Calculated properties

Q: What does PET-OMat-S (machine-learned potential) give for orthorhombic Pb3HgSe2Te2 in #38?
A: The wavenumber of the lowest-lying optical phonon at the Brillouin zone centre (negative if imaginary) is 25.19 cm^-1.

Q: What does r2SCAN+D3(BJ) give for triclinic BiTe2Cl4 in #2?
A: The average volume per atom is 32.5 Å³/atom.

Task: estimate the DFT (PBEsol) result for tetragonal CoPt5Si3 in #119 (remark: without LO-TO splitting).
Answer: highest-frequency Γ mode without LO–TO splitting 427 cm^-1

Q: What does DFT (PBEsol) give for trigonal CsCaBiBr6 in #162?
A: The formation energy per atom is -1.52 eV per atom.

Task: estimate the rSCAN result for orthorhombic TlVF8 in #38.
Answer: effective mass of electrons 0.59 m₀

As measured, Mn3Si (Fm-3m) has a volume of 11.71 Å³/atom (diffraction).
Task: estimate the DFT (PBEsol) result for D03 Mn3Si (remark: doubtful).
Answer: average volume per atom 10.8 Å³/atom

Q: What does DFT (PBEsol) give for tetragonal ordered In0.2Al0.8Sb0.8As0.2 in #82?
A: The average volume per atom is 28.8 Å³/atom.

Task: estimate the r2SCAN meta-GGA result for orthorhombic LaYbSe2S in #36.
Answer: effective mass of electrons 0.55 m₀

Q: What does vdW-DF-C09 give for monoclinic InSbSTe2 in #8?
A: The average volume per atom is 28.4 Å³/atom.

Task: estimate the r2SCAN meta-GGA result for orthorhombic CdTiN2 in #33 (at the lattice parameters of ZnTiN2).
Answer: hole effective mass (harmonic mean over directions) 1.308 m₀

Q: What does DFT (PBEsol) give for trigonal Mo2CrRuN4 in #156?
A: The average volume per atom is 9.3 Å³/atom.

Q: What does HSE06 hybrid DFT give for rhombohedral Al6PAs5 in #146?
A: The calculated bandgap is 2.45 eV.